trigonal Al3P2As (space group P3m1), [11-20]–[1-100] shear strain: +3.38%
functional: PBE+D3
hole effective mass (harmonic mean over directions): 0.325 m₀

monoclinic SnSiO4 (space group P21), uniaxially strained by +1.5% along [010]
functional: PBE
remark: doubtful
hole effective mass (harmonic mean over directions): 4.828 m₀

orthorhombic NaLiTa2O6 (space group Cmmm)
functional: MACE-MPA-0+D3(BJ) (machine-learned potential)
volume: 11.7 A^3/atom

NaMgP (space group P63mc), +1.5% biaxial strain in the (0001) plane
functional: LDA
strain energy: 3.896 meV/atom
average in-plane stress (tensile positive): 1.874 GPa

orthorhombic Mo4Ag (space group Fmmm), uniaxially strained by +1.5% along [010]
functional: PBE
density of states within about 0.2 eV of the Fermi energy: 0.665 states/eV per atom
strain energy: 2.323 meV/atom
tension-positive uniaxial stress: 3.254 GPa

B2 CoFe (space group Pm-3m)
functional: PBEsol
volume: 11.1 A^3/atom
measured: volume = 11.66 Å³/atom (diffraction)

rhombohedral Sb2Te3 (space group R-3m), at 4.5 gigapascals
functional: PBE+D3(BJ)
volume: 28.9 A^3/atom
measured: Sb2Te3 (R-3m) at ambient pressure: volume = 31.24 Å³/atom (diffraction)

monoclinic Ga2NAs (space group Cm), +0.5% (001) biaxial strain
functional: vdW-DF-cx
calculated Eg: 0.00 eV

tetragonal FePt2Ni (space group P4/mmm)
functional: PBE
remark: doubtful
density of states within about 0.2 eV of the Fermi energy: 0.862 states/eV per atom
mean carrier speed at the Fermi energy: 3.213 10⁵ m/s

open-framework Si (Si24) (space group Cmcm)
functional: PET-MAD-S 1.6 (machine-learned potential)
volume: 21.8 A^3/atom
measured: Si (Fd-3m): volume = 20.02 Å³/atom (diffraction)

trigonal PdNiGe (space group P3m1)
functional: r2SCAN
density of states within about 0.2 eV of the Fermi energy: 0.493 states/eV per atom

monoclinic Au2AsPO8 (space group C2), +0.5% (001) biaxial strain
functional: SevenNet-l3i5 (machine-learned potential)
strain energy: 0.113 meV/atom
average in-plane stress (tensile positive): 0.228 GPa